[DFT (PBEsol)] orthorhombic Al₃B₂As₅ (Imm2): average volume per atom = 19 Å³/atom
[MS1] Mg2Cd2SSe3 (P3m1): m_h* (harmonic average over directions) = 0.467 m_e
[DFT (PBEsol)] monoclinic MnCuBaSe₃ (P2₁/m): unit cell dimension a = 8.017 Å, cell parameter along the b axis = 3.990 Å, lattice constant c = 8.965 Å, D_calc = 6.042 g/cm³, average nearest-neighbor distance = 2.582 Å, angle β between the conventional lattice vectors a and c = 109.2 degrees
[HSE06 hybrid DFT] rhombohedral SnCd₂Pb₂Se₅ (R3m), R3m-type order, 25% pairs of dissimilar atoms (remark: doubtful: it includes the strain energy of another functional's geometry): total energy with respect to the R3̄m configuration with 0% unlike-atom pairs = 0.325 meV atom⁻¹
[HSE06+D3(BJ)] monoclinic VHf₂Te₆ (C2/m): total magnetic moment per atom = 0.2 μB per atom
[r2SCAN meta-GGA] orthorhombic Al₅SeS₄ (Immm), keeping the Sc₅SeS₄ lattice: average nearest-neighbor distance = 2.561 Å, mean distance between the aluminum site and the 6 closest atoms = 2.631 Å
[mBJ] triclinic C₅H₅N₃O (P1̄), 8 GPa: calculated bandgap = 2.8 eV
[MACE-MPA-0 (machine-learned potential)] orthorhombic SrNb₂O₆ (strontium metaniobate) (Pmma) (remark: without LO-TO splitting): highest phonon wavenumber at q = 0 (without LO–TO splitting) = 818 1/cm
[PET-OMat-S (machine-learned potential)] orthorhombic Rh₃Co₂Ru₃ (Pmm2), 7.5 GPa: average volume per atom = 13 Å³/atom
[r²SCAN+rVV10] trigonal MnN₂Se₂ (P3̄m1), (0001) biaxial strain, ε = +3%: maximum site-projected spin moment = 3.426 Bohr magnetons, E(ε) − E(0) = 7.619 meV atom⁻¹, mean in-plane normal stress in the tension-positive convention = 2.022 GPa
[HSE06 hybrid DFT] trigonal Pd₂CoTi₂Si₄ (P3̄m1): calculated bandgap = 0.0 eV
[r²SCAN+D3(BJ)] tetragonal Ca₃Sr₂Ba (P4/mmm), (100) biaxial strain, ε = +2%: calculated bandgap = 0.0 eV
[HSE06 hybrid DFT] tetragonal AgLi₃Sr₄Te₄F₄ (I4̄2m), -2% [110] uniaxial strain: calculated min. direct gap = 3.228 eV
[DFT (PBEsol)] TiRhCoTl (F-43m): total magnetic moment per atom = 0.3 μB per atom
[MACE-MPA-0 (machine-learned potential)] zinc-blende manganese monotelluride, (111) biaxial strain, ε = -0.75%: E(ε) − E(0) = 0.711 meV atom⁻¹, mean in-plane normal stress in the tension-positive convention = -0.459 GPa
[DFT (PBEsol)] Pb3S2Br2 (C2/m): softest optical mode frequency at q = 0 (negative if unstable) = 42.52 1/cm
[DFT (PBEsol)] Nb3Ir (Pm-3n), +0.5% uniaxial strain along [111]: density of electronic states g(E) within roughly 0.2 eV on either side of the Fermi level = 0.676 states/eV per atom, E(ε) − E(0) = 0.276 meV atom⁻¹, σ (uniaxial, tension positive) = 1.134 GPa
[rigid-ion Morse (force field)] brownmillerite Fe₂Sr₂O₅ (Pbcm), +0.8% [010] uniaxial strain (remark: doubtful: it relaxed to a cell whose proportions differ from the given one's by over 8%): average volume per atom = 14 Å³/atom; vs experimental value: unstrained Fe2Sr2O5 (Ima2): volume 13.57 Å³/atom (diffraction)
[HSE06 hybrid DFT] rhombohedral Mn₂Ag₂NiO₆ (R3̄) (remark: not the ground state): average volume per atom = 12 Å³/atom
[rVV10] triclinic C₂₈H₁₂F₄N₄O₂S₂ (P1̄), 2 GPa: softest optical mode frequency at q = 0 (negative if unstable) = 56.92 1/cm
[r2SCAN meta-GGA] rhombohedral ZnGeN₂ (zinc germanium dinitride) (R3̄m) (remark: doubtful: two programs disagree under PBEsol): RI at 589 nm = 4.875, 193 nm extinction coefficient = 1.627; vs experimental value: ZnGeN2 (alloy, P63mc): refractive index 2.35 (film, at 632.8 nm, rutile prism coupling)
[LC-ωPBE] Ba2LaSbO6 (Fm-3m), on the lattice of Ba2DySbO6: calculated bandgap = 11.4 eV
[r2SCAN meta-GGA] monoclinic Sn₂AgSe₃ (C2/c): ΔE_f = -0.3 eV atom⁻¹
[PET-OMat-S (machine-learned potential)] tetragonal HfZnCdSe₄ (I4̄) (remark: without LO-TO splitting): highest phonon wavenumber at q = 0 (without LO–TO splitting) = 227 1/cm